DFT results

Bi4Sb2SeTe8, substitutional Ge on the Sb site in a sheet, substituted fraction x = 1/4 | HSE06 | calculated width of the largest electronic gap close to EF 0.941 eV | calculated energy gap between occupied and unoccupied states 0.000 eV
zinc-blende CdSe in F-43m, Te substituting for Cd, 25% Te | GLLB-SC | calculated width of the largest electronic gap close to EF 1.193 eV | calculated energy gap between occupied and unoccupied states 1.193 eV; vs expt.: undoped CdSe (zincblende, F-43m): band gap = 1.7 eV (300 K)
In7P4As3 in #8 | r2SCAN | calculated width of the largest electronic gap close to EF 0.578 eV | calculated energy gap between occupied and unoccupied states 0.578 eV
Cu3Nb2O8 in #2, substitutional Ta on the Cu site (site 1 of 2), substituted fraction x = 1/6 | HSE06 (remark: not the ground state; doubtful) | calculated width of the largest electronic gap close to EF 0.669 eV; vs expt.: Cu3Nb2O8 (P-1): band gap = 2.5 eV (film, 145 nm, 295 K, UV-vis absorption edge)
AgInSiSe4 in #82, substitutional Cd on the Ag site, 20% Cd doping | HSE06 | calculated width of the largest electronic gap close to EF 2.079 eV | calculated energy gap between occupied and unoccupied states 0.000 eV
HgMnO3 in #148, neutral H interstitial, cell size N_atoms = 30 | PBEsol (remark: doubtful) | calculated width of the largest electronic gap close to EF 0.328 eV
BaCdP2O7 in #2, substitutional Cs on the Ba site, substituted fraction x = 1/4 | PBEsol | calculated width of the largest electronic gap close to EF 3.811 eV | calculated energy gap between occupied and unoccupied states 0.000 eV
wolframite InTaO4 in P2/c, C substituting for O (next to 1 In and 2 Ta), 1 in 16 | HSE06 | calculated width of the largest electronic gap close to EF 2.361 eV | calculated energy gap between occupied and unoccupied states 2.361 eV | net spin magnetisation per cell 2 μB | maximum spin magnetic moment on a single atom 1.165 μB